Calculated properties

Ca3MgCu2 (P4/mmm)
functional: r2SCAN meta-GGA
remark: without LO-TO splitting
ω_max(Γ): 209 cm-1

ordered Mg0.75Cd0.25S (P-4m2)
functional: PBEsol+SOC
lowest zone-center optical phonon frequency (negative if imaginary): 59.89 cm-1

Na2Rb2SSe (P4mm)
functional: AK13
remark: doubtful
directional harmonic mean hole mass ⟨1/m_h*⟩⁻¹: 2.990 m₀

RbSbTe2 (R3m)
functional: PET-OMat-S (machine-learned potential)
bulk modulus B_0: 24 GPa

BaSrCaWO6 (F-43m)
functional: HSE06 hybrid DFT
computed min. direct gap: 4.341 eV

W3Ru (Immm)
functional: r2SCAN meta-GGA
lowest zone-center optical phonon frequency (negative if imaginary): 99.02 cm-1

TiRh2NiB (P4/mmm)
functional: MACE-MPA-0 (machine-learned potential)
V/N: 12.7 Å^3/atom

ordered Sn0.6Si0.4 (Imm2)
functional: HISS
remark: doubtful
computed min. direct gap: 0.402 eV

Sc2RuIn (P4/mmm), at 1 GPa
functional: DFT (PBEsol)
density of states within about 0.2 eV of the Fermi energy: 0.359 states/eV per atom
average v_F: 5.748 10⁵ m/s

MgY2ScN (P4/mmm)
functional: HISS
computed energy band gap: 0.00 eV

Ti2RuSi2 (P4/mbm)
functional: PET-OMat-S (machine-learned potential)
V/N: 14.7 Å^3/atom

LiSr4B3N6 (Im-3m)
functional: HSE06 hybrid DFT
volumetric mass density: 3.806 g/cm^3
avg. NN distance r_NN: 1.798 Å
cell length a: 7.450 Å
average distance from the Sr site to its 6 nearest neighbors: 2.686 Å
experiment: density 3.797 g/cm³ (cubic, X-ray density), a = 7.456 Å (diffraction)

FePTe (P21/c)
functional: PET-OMat-S (machine-learned potential)
lowest zone-center optical phonon frequency (negative if imaginary): 108.6 cm-1

lithium thiogallate (I-42d)
functional: rVV10
remark: doubtful: it includes the strain energy of another functional's geometry
formation enthalpy: -1.16 eV/atom

BeCuSb (R-3m)
functional: PET-OMAD-S (machine-learned potential)
remark: without LO-TO splitting
ω_max(Γ): 465 cm-1

Pt2Ga2Al (P-3m1)
functional: DFT-LDA
formation enthalpy: -0.75 eV/atom